Calculated properties

Q: What does DFT-PBEsol give for ScAg5 [C2/m] (+2% biaxial strain in the (010) plane)?
A: The cell volume per atom is 17 Å³/atom.

Q: What does PET-OMat-S (machine-learned potential) give for Cd3Be2Se4Te [R3m]?
A: The cell volume per atom is 26 Å³/atom.

Q: What does rev-vdW-DF2 give for Zr2TiPtS8 [P2/m] (+1.2% uniaxial strain along [010])?
A: The cell volume per atom is 21 Å³/atom.

Q: What does r2SCAN+D3(BJ) give for Sn2S3Se [C2/m]?
A: The cell volume per atom is 24 Å³/atom.

Task: estimate the r2SCAN+D3(BJ) result for C3H3N7Se3 [P-1].
Answer: cell volume per atom 14 Å³/atom

Q: What does DFT-PBEsol give for MnHgTe2 [R-3m] (spins parallel)?
A: The cell volume per atom is 25 Å³/atom.

Q: What does DFT-PBEsol give for CaNiGe2 [Cmcm]?
A: The cell volume per atom is 18 Å³/atom.

Task: estimate the MACE-MPA-0 (machine-learned potential) result for MnIr2Al3 [P4/mmm] (-1.2% biaxial strain in the (110) plane).
Answer: cell volume per atom 13 Å³/atom

Q: What does EAM (force field) give for CoAu5 [C2/m]?
A: The cell volume per atom is 16 Å³/atom.

Task: estimate the DFT-PBEsol result for Cd3SnZnTe5 [R3m].
Answer: cell volume per atom 27 Å³/atom

Q: What does optPBE-vdW give for ordered CaAl1.5Ga2.5 [Amm2] (+3% biaxial strain in the (010) plane)?
A: The cell volume per atom is 22 Å³/atom.

Task: estimate the PBEsol+D3(BJ) result for ordered Cd0.2Mg0.8S0.4Se0.6 [I-4m2].
Answer: cell volume per atom 25 Å³/atom

Task: estimate the r2SCAN+D4 result for CGa4Br6O [R3m] (at 1 GPa).
Answer: cell volume per atom 27 Å³/atom

Task: estimate the DFT-PBEsol result for In4Al2P3Sb2As [R3] (-2.25% biaxial strain in the (10-10) plane).
Answer: cell volume per atom 26 Å³/atom

Q: What does vdW-DF2 give for Mo2VSe2Te4 [P3m1]?
A: The cell volume per atom is 28 Å³/atom.

Q: What does GAM give for KIrO2 [P-3m1]?
A: The cell volume per atom is 14 Å³/atom.

Task: estimate the DFT-r2SCAN result for Ga7P2As3Sb2 [Cm] (at 1 GPa).
Answer: cell volume per atom 23 Å³/atom

Q: What does optB88-vdW give for Ti6Ga2Se [Fm-3m]?
A: The cell volume per atom is 18 Å³/atom.

Task: estimate the DFT-PBEsol result for Ga3Al2AsNP3 [C2221] (+0.5% biaxial strain in the (001) plane).
Answer: cell volume per atom 18 Å³/atom

Q: What does GFN1-xTB (tight binding) give for Ag8Tl [I4/mmm]?
A: The cell volume per atom is 20 Å³/atom.

Q: What does PET-OMat-S (machine-learned potential) give for ordered Hf0.25Zr0.75TiGe [Amm2] (-3.6% biaxial strain in the (010) plane)?
A: The cell volume per atom is 17 Å³/atom.

Q: What does HSE12s give for Sc4PtNi2Al [R-3m] (-1% biaxial strain in the (0001) plane)?
A: The cell volume per atom is 17 Å³/atom.

Q: What does TM give for NbNi5 [F-43m] (at 6 GPa)?
A: The cell volume per atom is 11 Å³/atom.

Task: estimate the PET-OMat-S (machine-learned potential) result for TiCrP [P-62m] (+0.8% biaxial strain in the (0001) plane).
Answer: cell volume per atom 13 Å³/atom
As measured, unstrained TiCrP (P-62m) has a volume of 12.96 Å³/atom (diffraction).